Within r2SCAN, a (101)-oriented surface of Nb5Ir4Pd [P4/mmm] (5.6 Å thick layer) is found to have a surface formation energy of 2.84 J/m^2.
Neutral interstitial As in ordered AlP0.875As0.125 [Amm2] (32-site supercell) was studied in r2SCAN, where its largest atomic shift in the host crystal equals 0.664 Å.
A nanosheet of ordered W0.5Mo0.5S2 [Cmm2] (layer count 3) was studied in PBEsol+DMFT, where its maximum long-time d-shell magnetic moment in the paramagnetic phase equals 0.000 μ_B and its largest unscreened (instantaneous) d-shell local moment equals 1.720 μ_B.
Li substituting for In in rock-salt InSe [Fm-3m] (1 in 16) was studied in LDA (remark: doubtful: it includes the strain energy of another functional's geometry), where its substitutional energy equals -1.59 eV.
Er substituting for Mo in scheelite-type SrMoO4 [I41/a] (1 in 4) was studied in r2SCAN (remark: doubtful: it includes the strain energy of another functional's geometry), where its substitutional energy equals 4.35 eV.
Within r2SCAN, Ta2Nb4MoW5 [Cm] is found to have a density ρ of 14.43 g/cm3, an average distance from each atom to its closest neighbor of 2.780 Å, a lattice parameter along the a axis of 5.579 Å, a unit cell dimension b of 9.101 Å, a c-axis length of 8.388 Å and an angle β between the conventional lattice vectors a and c of 109.1 °.
A nanosheet of ordered InSbS1.5Te1.5 [Pm] (1-layer) was studied in MGGAC, where its N(E) within ~0.2 eV of EF equals 0.221 states/eV per atom.
FeRhSe2 [P-4m2] was studied in r²SCAN-L, where its N(E) within ~0.2 eV of EF equals 0.440 states/eV per atom and its average vF equals 3.949 10⁵ m/s.
Within LDA, the (11-20) surface of VMoMnFeAl [R3m] (6.1 Å film) is found to have a N(E) within ~0.2 eV of EF of 1.038 states/eV per atom.
Within LDA, the (100) surface of Ag2SnS2Se [Cmc21] (6.1 Å film) (remark: doubtful: it includes the strain energy of another functional's geometry) is found to have a surface formation energy of 0.32 J/m^2.
Within OFR2, Ti4PdCu [P2/m] is found to have a N(E) within ~0.4 eV of EF of 0.728 states/eV per atom.
Within r²SCAN+D3(BJ)-ATM, Ga8As5SeSb2 [C2] (large pair separation) (remark: doubtful: it includes the strain energy of another functional's geometry) is found to have a binding energy Eb of the defect pair (negative for attraction) of 0.054 eV.
A neutral Si monovacancy in PtGaSi [P4/nmm] (24-atom cell, chemical potentials of the pure elements) was studied in MS0 (remark: doubtful: it includes the strain energy of another functional's geometry), where its formation enthalpy equals 1.22 eV.
EuCu2Si2 [I4/mmm] was studied in PBEsol+SOC, where its N(E) within ~0.2 eV of EF equals 1.238 states/eV per atom, its largest local spin magnetic moment μ_spin equals 6.344 μ_B and its magnitude of the largest atomic orbital magnetic moment equals 0.551 μ_B.
Within HSE06, monoclinic WO3 [P21/c] (remark: doubtful) is found to have a heat of formation of -2.12 eV atom⁻¹. As measured, it has a formation enthalpy of -842.9 kJ/mol.
Within PBEsol, Sc5GeS4 [I4/m] is found to have a cell volume per atom of 17.7 Å3/atom.